DFT results

TiRh4Cd2Al (P4/mmm) by r2SCAN meta-GGA → density 9.781 g/cm³, average distance from each atom to its closest neighbor 2.691 Å, a 4.390 Å, c-axis lattice parameter 6.267 Å, average nearest-neighbor distance around Cd (CN = 8) 2.697 Å
PdCuTe2Se2 (P2/m), 3 + 3 superlattice by r2SCAN meta-GGA → V/N 22.0 Å3/atom
ordered ZrIn₀.₅Ga₀.₅ (Cmmm) by r2SCAN meta-GGA → R at 589 nm 47.89 %, index of refraction n for 589 nm light 3.136, extinction coefficient at 589 nm 2.639, index of refraction n for 193 nm light 1.589, extinction coefficient at 193 nm 2.606
PtZn3 (I4/mmm) by r2SCAN meta-GGA → density of states N(E) averaged over approximately E_F ± 0.4 eV 0.223 states/eV per atom
CaAg₂Ge₂ (I4/mmm) by r2SCAN meta-GGA → V/N 20.4 Å3/atom [lab value: volume 20.49 Å³/atom (diffraction)]
Ir₃PtCoNi (Pm), (1,1) superlattice by vdW-DF-cx → net spin moment 0.47 μB/atom
Fe₂Pd₄CuAg (P4/mmm), (2,2) superlattice by MACE-MPA-0 (machine-learned potential) → heat of formation -0.09 eV atom⁻¹
Rb₂Pt₃Se₂S₂ (Cmmm), (2,2) superlattice by DFT (PBEsol) → heat of formation -0.69 eV atom⁻¹
WPd₂Cd (R-3m) by r2SCAN meta-GGA → heat of formation -0.02 eV atom⁻¹
HfTiIr2 (Pmma), 2 + 2 superlattice by DFT (PBEsol) → V/N 15.8 Å3/atom
Sr₂FeRuO₆ (Fm-3m) by OFR2 → density of states N(E) averaged over approximately E_F ± 0.4 eV 0.639 states/eV per atom, spin polarization ratio near the Fermi energy 25.85 %, maximum local spin moment 3.795 μB
PbZnSe₂, free-standing 2D crystal by HSEsol (remark: doubtful) → electron affinity 2.38 eV
Sr₂MnZnO₂S₂ (P3m1) by HSE06 hybrid DFT → R at 589 nm 12.67 %, index of refraction n for 589 nm light 2.105, extinction coefficient at 589 nm 0.000, index of refraction n for 193 nm light 2.409, extinction coefficient at 193 nm 0.799
L12 TiPt3 (Pm-3m) by HSEsol → calculated band gap 0.00 eV
Sr2Cu2AlGaN2 (P4mm), 1 + 1 superlattice by mBEEF → density of states N(E) averaged over approximately E_F ± 0.4 eV 0.294 states/eV per atom
Hf₂Ga (I4/mcm) by LAK (remark: doubtful: it includes the strain energy of another functional's geometry) → heat of formation -0.43 eV atom⁻¹
MnPdAl₂ (P4/mmm) by DFT (PBEsol) → heat of formation -0.57 eV atom⁻¹
fergusonite LuNbO4 (C2/c) by DD-PBE0 → calculated band gap 5.77 eV
ZnCdS2 (P4/mmm), 1 + 1 superlattice by TASK → calculated band gap 0.34 eV
AuSF (C2/m) by SCAN+rVV10 (remark: doubtful: it includes the strain energy of another functional's geometry) → heat of formation -0.50 eV atom⁻¹
Ir₂TeSeF₂ (P3m1), (1,1) superlattice by PET-MAD-S 1.6+D3(BJ) (machine-learned potential) → G_Hill 25.86 GPa, Hill Young's modulus E_H 67.24 GPa, elastic tensor component C11 158.7 GPa, elastic tensor component C12 68.97 GPa, elastic tensor component C13 37.53 GPa, elastic tensor component C33 40.32 GPa
InSe (Pnnm) by r2SCAN+D4 → V/N 26.8 Å3/atom
Ca₂LaScCu₂Se₆ (Pm), (1,1) superlattice by SG4 (remark: doubtful: it includes the strain energy of another functional's geometry) → heat of formation -1.43 eV atom⁻¹
CaCoAuSiGe (Imm2), (1,1) superlattice by DFT (PBEsol) → V/N 17.1 Å3/atom